DFT results

Task: estimate the DFT (PBE) result for Dy1 Ge3 Ni1 (space group Cmmm, no. 65).
Answer: formation energy -0.57 eV/atom

Q: What does DFT (PBEsol) give for Ag2 Al1 Sn1 (space group P-6m2, no. 187)?
A: The mean Fermi velocity is 11.06 10⁵ m/s.

Q: What does DFT (PBE) give for α-Sr2CrO4 (space group I4/mmm, no. 139)?
A: The density is 5.234 g/cm³, the mean distance to the nearest neighbour is 2.105 Å, the lattice constant a is 3.810 Å, the lattice constant c is 12.73 Å and the mean distance from the Cr site to its 6 nearest neighbours is 1.935 Å.
In experiments on Sr2CrO4 (I4/mmm), a = 3.819, c = 12.505 Å (powder XRD).

Q: What does GFN1-xTB (tight binding) give for willemite-II trisilicon tetranitride (remark: doubtful)?
A: The hole mass (harmonic mean over directions) is 2.399 m_e.

Q: What does DFT (PBE) give for Pb2SiO4 (dilead silicate) (space group I4/mmm, no. 139)?
A: The lowest optical phonon at the zone centre (negative if imaginary) is -85.93 cm⁻¹.

Task: estimate the DFT (PBE) result for an isolated sheet of Ge1 Hf1 Si1 Te8 Zr1 (uniaxial strain of +1% parallel to the shortest primitive vector).
Answer: lattice constant a 4.046 Å, lattice constant b 11.02 Å, mean distance to the nearest neighbour 2.732 Å, height between the outermost atoms 7.391 Å, shortest distance from Te to its first shell of neighbours 2.640 Å and longest distance from Te to its first shell of neighbours 3.010 Å

Q: What does MACE-MPA-0 (machine-learned potential) give for InBr (space group Cmcm)?
A: The volume is 34.8 Å³/atom.
As measured, InBr (Cmcm) has a volume of 32.67 Å³/atom (diffraction).

Task: estimate the DFT (PBE) result for Fe6 Si6 Zr1 (space group Cmmm, no. 65) (remark: doubtful).
Answer: longest distance from Fe to its first shell of neighbours 2.560 Å

Q: What does MACE-MPA-0 (machine-learned potential) give for Ba8 Bi4 H2 O1 (space group I4/mmm, no. 139)?
A: The elastic constant C44 is 12.62 GPa, the Poisson's ratio (Hill average) is 0.242, the longitudinal speed of sound in a polycrystal is 2.914 km/s, the transverse speed of sound in a polycrystal is 1.701 km/s and the elastic Debye temperature is 169.3 K.

Q: What does PET-OMAD-S (machine-learned potential) give for Al6 Cu1 Ru5 (space group Cmmm, no. 65)?
A: The bulk modulus is 186 GPa.

Task: estimate the revPBE result for Ga5 In1 P6 (space group Cm, no. 8).
Answer: calculated band gap 1.56 eV

Task: estimate the PET-MAD-S 1.6 (machine-learned potential) result for ScIrAs (space group P-62m).
Answer: lowest optical phonon at the zone centre (negative if imaginary) 46.43 cm⁻¹

Q: What does DFT (r2SCAN) give for B2 CdAg?
A: The volume is 18.8 Å³/atom.
Measurements on it find a volume of 18.46 Å³/atom (diffraction).

Q: What does HSE06@PBE give for LiH (lithium hydride) (space group Fm-3m, no. 225)?
A: The calculated band gap is 3.97 eV.

Task: estimate the PET-OMat-S (machine-learned potential) result for SnSi5Ge6 (space group Pmm2).
Answer: bulk modulus 66 GPa

Q: What does DFT (PBE) give for TiMo5 (space group P4/mmm) (-1% uniaxial strain along [100])?
A: The lattice constant c is 9.552 Å, the density is 9.274 g/cm³, the mean distance to the nearest neighbour is 2.722 Å, the shortest distance from Mo to its first shell of neighbours is 2.708 Å, the longest distance from Mo to its first shell of neighbours is 2.757 Å and the mean transverse strain is 0.276 %.

Task: estimate the rSCAN result for Ta (elemental tantalum) (space group Fm-3m, no. 225).
Answer: volume 18.6 Å³/atom
Experimentally, Ta (P-421m) has a volume of 18.44 Å³/atom (295 K, diffraction).

Q: What does PBE+D3(BJ) give for Cu2WS4 (space group P-42m) (-1.5% biaxial strain in the (001) plane)?
A: The volume is 20.5 Å³/atom.

Task: estimate the WC+SOC result for Fe (elemental iron) (space group I4/mmm, no. 139).
Answer: density of states within about 0.4 eV of the Fermi level 1.304 states/eV per atom and largest spin moment on one atom 1.517 μB
Experiment gives Fe (fcc, Fm-3m) an ordered moment of 0.7 μB (for Fe, metastable fcc phase).

Q: What does DFT (LDA) give for Fe2 O5 Sr3 (space group Immm, no. 71) (+1% (001) biaxial strain)?
A: The density of states within about 0.2 eV of the Fermi level is 0.503 states/eV per atom, the spin polarisation near the Fermi level is -71.27 % and the largest spin moment on one atom is 2.324 μB.
When Fe2 O5 Sr3 (Immm) is measured, the ordered moment is 2.76 μB (for Fe, at 1.4 K, by neutron diffraction, on a powder).

Task: estimate the DFT (PBE) result for As1 Bi2 In2 Lu1 (space group P-6m2, no. 187) (under 1 GPa).
Answer: density of states within about 0.2 eV of the Fermi level 0.056 states/eV per atom

Task: estimate the DFT (PBE) result for Ag1 Li7 O4 (space group P-43m, no. 215).
Answer: volume 9.6 Å³/atom

Q: What does HSE06@PBE give for ordered Hf0.75Zr0.25O2 (space group Amm2, no. 38) (uniaxial [100] strain of +1.6%, laterally clamped)?
A: The calculated band gap is 6.29 eV.

Task: estimate the mBJ result for ordered AlP0.6As0.4 (space group I-4m2, no. 119).
Answer: hole mass (harmonic mean over directions) 0.406 m_e